Formula; Space group; System; Theory; Ionisation energy [eV]; measured
β-Ge3N4; P63/m; (0001) surface, 6.2 Å film; HSE06@PBE; 7.01; -
(10-10) ordered CdS0.5Se0.5 surface; P63mc; 11.0 Å thick; DFT (PBEsol); 5.61; -
stannous oxide; Pmn21; two-dimensional structure, 3-layer-thick film; HSEsol; 5.67; SnO (P4/nmm): ionisation energy 4.65 eV (film, p-type, measured in air, photoelectron spectroscopy in air)
(11-20) ordered Sn1.5Ge0.5C surface; P3m1; 7.5 Å thick; DFT (r2SCAN); 4.55; -
(010) ordered In0.25Ga0.25Al0.5N surface; Cm; 4.9 Å thick; DFT (LDA); 5.53; -
(010) ordered In0.8Al0.2P0.6Sb0.4 surface; R3m; 8.6 Å thick; DFT (PBE); 4.87; -
Bi2Sb2TeSe5; -; sheet; LAK; 5.79; -
Sb2SnTe4; R-3m; two-dimensional structure, 2-layer-thick film; DFT (r2SCAN); 4.69; -
(100) alpha-cadmium sulphate surface; -; 6.6 Å thick; DFT (PBE); 7.63; -
2H β-gallium(II) selenide; -; two-dimensional structure, 4-layer-thick film; hybrid DFT (HSE06); 5.65; GaSe (P-6m2): ionisation energy 5.4 eV (ultraviolet photoemission in ultrahigh vacuum)
(0001) ilmenite-type magnesium metagermanate surface; -; 18.6 Å thick; HSE06@PBE; 7.15; -
(100) ordered Ga0.6Al0.4As0.6Sb0.4 surface; I-4m2; 4.2 Å thick; DFT (PBE); 5.01; -